Computed values

Calculations on Mn4GaGe (P2/m) with r2SCAN yield a magnetization M of 0.00 Bohr magnetons per atom.
With r2SCAN, we obtain for Y2Zr2O7 (yttrium zirconate) (P-1) a volume of 13.0 Å^3/atom.
In experiments on Cr (Im-3m), the band gap is 0 eV (a metal, no gap). With r2SCAN, we obtain for bcc elemental chromium a theoretical band gap of 0.00 eV.
With r2SCAN, we obtain for CsAg (Pm-3m) a shear modulus of 6 GPa and a modulus of elasticity of 14 GPa.
Calculations on Fe5CoSn2 (Amm2) with r2SCAN yield a volume of 14.1 Å^3/atom.
With r2SCAN+U+rVV10, we obtain for CuFe(CO3)2 (P21) a magnetization M of 0.00 Bohr magnetons per atom.
Calculations on CaAl4As4S (Pmn2_1) with r2SCAN yield a density of 3.46 g/cm³, a decomposition energy (negative if stable) of 15 meV atom⁻¹ and a cohesive energy E_c of 4.07 eV/atom.
Calculations on the (210) face of La7Bi2Br6 (Fm-3m) with r2SCAN yield an E_surf of 0.47 J m-2.
Calculations on LiFe4N4 (I4/m) (double counting: fixed, bands: r2scan, kelvin: 600) with r2SCAN+DMFT at 600 K with a fixed double counting, paramagnetic yield a DMFT spectral gap in the paramagnetic state of 0.0 eV, a maximum single-axis long-lived local moment of the paramagnetic phase from DMFT of 0.99 Bohr magnetons and a maximum instantaneous local moment along a single axis (DMFT) of 2.15 Bohr magnetons.
With r2SCAN+U, we obtain for Ni2O(AsO4) (C2/c) (remark: the magnetic order is undecided) a highest magnetic moment on any atom of 1.64 Bohr magnetons, a saturation magnetisation μ_0M_s of 0.39 T, an absolute spin polarisation at the Fermi level of 100 % and a magnetic energy difference ΔE = E_other − E_FM (lowest-energy other order) of 1.8 meV per magnetic atom.
With r2SCAN, we obtain for Ca3Ag4Au3 (Pnma) a density of 8.66 g/cm³, a decomposition energy (negative if stable) of 12 meV atom⁻¹, a cohesive energy E_c of 3.31 eV/atom and a Fermi-level density of states of 0.37 per eV per atom.
Calculations on Mg3TiSe5 (P-4m2) with r2SCAN+rVV10 yield a density of 3.88 g/cm³, a decomposition energy (negative if stable) of 189 meV atom⁻¹ and a cohesive energy E_c of 3.88 eV/atom.
With r2SCAN+rVV10, we obtain for the (213) face of AuAs2P (I-42d) an E_surf of 0.49 J m-2.
Calculations on NbMnAuSnSi (P2_1/m) with r2SCAN yield a density of 9.39 g/cm³, a decomposition energy (negative if stable) of 267 meV atom⁻¹, a cohesive energy E_c of 4.35 eV/atom and a Fermi-level density of states of 0.47 per eV per atom.
Calculations on HgFeMoO4 (I-4m2) with r2SCAN+U yield a volume of 22.8 Å^3/atom.
Calculations on MgRu2Se5 (Pmn2_1) with r2SCAN+rVV10 yield a density of 6.79 g/cm³, a decomposition energy (negative if stable) of 56 meV atom⁻¹ and a cohesive energy E_c of 4.31 eV/atom.
With r2SCAN, we obtain for the (01-12) face of AuRhS2 (R-3m) a valence band maximum below the vacuum level of 5.73 eV.
With the RPA on formation and cohesion (on r2SCAN's orbitals), we obtain for NiTh4N4 (I4/mmm) a formation energy from exact exchange plus RPA correlation (EXX+RPA) of -1.32 eV/atom.
With r2SCAN, we obtain for W3SiN5 (P-6m2) a density of 12.04 g/cm³, a decomposition energy (negative if stable) of 331 meV atom⁻¹, a cohesive energy E_c of 6.25 eV/atom and a Fermi-level density of states of 0.34 per eV per atom.
With r2SCAN+U, we obtain for MnCrBO4 (Pnma) a bulk modulus B of 171 GPa.
Calculations on Cu5FeSc2Ga3AlO13 (P3m1) with r2SCAN+U yield a magnetization M of 0.00 Bohr magnetons per atom.
Calculations on V2Pd2N (R-3m) with r2SCAN (remark: the magnetic order is undecided) yield a highest magnetic moment on any atom of 0.32 Bohr magnetons, a saturation magnetisation μ_0M_s of 0.00 T, an absolute spin polarisation at the Fermi level of 0.00 % and a magnetic energy difference ΔE = E_other − E_FM (lowest-energy other order) of -1 meV per magnetic atom.
Calculations on CrNiC (P2_1/m) with r2SCAN yield a magnetization M of 0.00 Bohr magnetons per atom.
Calculations on BaTi2As2 (I4/mmm) with r2SCAN yield a shear modulus of 33 GPa and a modulus of elasticity of 84 GPa.
Calculations on UReO6 (R-3) with r2SCAN+rVV10 (remark: the magnetic order is undecided) yield a magnetization M of 0.12 Bohr magnetons per atom.
Calculations on CuCoAsO5 (P-1) with r2SCAN+U+rVV10 yield a volume of 9.8 Å^3/atom.
Calculations on CaCdVO3Te (P2_1) with r2SCAN yield an enthalpy of formation of -2.15 eV/atom.
With r2SCAN, we obtain for CaN2 (calcium pernitride) (Cmcm) a volume of 14.3 Å^3/atom.
Calculations on NiTi7N8 (Fm-3m) with r2SCAN yield a volume of 9.4 Å^3/atom.
With r2SCAN+rVV10, we obtain for the (100) face of InRhO2(OH)2 (Pm) (remark: may be polar) an E_surf of 1.40 J m-2.
With r2SCAN, we obtain for Mn2Co3Ir (P3m1) a bulk modulus B of 176 GPa.
Calculations on PtAs2O6 (P-31m) with HSE06 yield a theoretical minimum vertical gap between the valence and conduction bands of 2.17 eV.